DFT results

| crystal | space group | case | method | remark | result | experimental value |
|---|---|---|---|---|---|---|
| rock-salt TiC | - | (100) surface plane | DFT-r2SCAN | on (100), with the saddle 0.03 eV below the gas | barrier to splitting gaseous H2O in r2SCAN 0.00 eV | - |
| monoclinic PbSi23Se48 | C2 | - | rev-vdW-DF2 | - | net moment 0.00 μB per atom | - |
| tetragonal YbAgS2 | I41/amd | - | r2SCAN+rVV10 | - | volume 20.6 Å³ per atom | volume = 21.16 Å³/atom (diffraction) |
| rhombohedral Zr3Co8Al | R3m | - | DFT-r2SCAN | - | shear modulus 51 GPa; Young's modulus 139 GPa | - |
| monoclinic ZnAu2SiO4 | Pc | - | DFT-HSE06 | - | calculated least direct gap 2.92 eV | - |
| orthorhombic Ca3MgO4 | Cmmm | substitutional vanadium on the magnesium site | the study of a defect in HSE06 (with r2SCAN's lattice and size correction) | - | defect's donor level by HSE06, below the conduction-band bottom 2.57 eV; defect's deepest level by HSE06, from the nearer band edge 2.57 eV | - |
| tetragonal SrIr4Ge6 | I-42m | - | DFT-r2SCAN | - | volume 18.1 Å³ per atom | - |
| Sc2Fe3Al | P63/mmc | - | DFT-r2SCAN | - | volume 15.3 Å³ per atom | - |
| rhombohedral LiGe3SbTe5 | R3m | (11-20) surface plane | DFT-r2SCAN | on (11−20), next to Sb and Te | barrier to splitting gaseous H2 in r2SCAN 0.86 eV; transition-state energy for splitting H2 in r2SCAN 0.86 eV | - |
| monoclinic Zr2Se2S | C2/m | - | DFT-r2SCAN | - | net moment 0.00 μB per atom | - |
| CsTl2NbS4 | I-42m | - | HSE06 with spin-orbit coupling | - | excess of the least direct gap over the band gap by HSE06 with spin-orbit coupling 0.07 eV; narrowing of HSE06's band gap by spin-orbit coupling 0.20 eV | - |
| orthorhombic Sc2ZrCo | Pnma | (010) surface plane, spin polarization neglected | DFT-r2SCAN | - | work function 2.95 eV | - |
| monoclinic Ba7MgTa16O48 | Cm | - | B3LYP, of the electrons alone, at long wavelengths | - | refractive index 1.868; birefringence 0.241 | - |
| tetragonal Rh5Pt4 | I4/mmm | - | DFT-r2SCAN | the magnetic order is undecided | net moment 0.44 μB per atom | - |
| tetragonal PdPt8 | I4/mmm | (411) surface plane | DFT-r2SCAN | - | surface energy 1.85 J/m² | - |
| orthorhombic PrFe2GeC | Cmcm | - | DFT-r2SCAN | - | bulk modulus 113 GPa | - |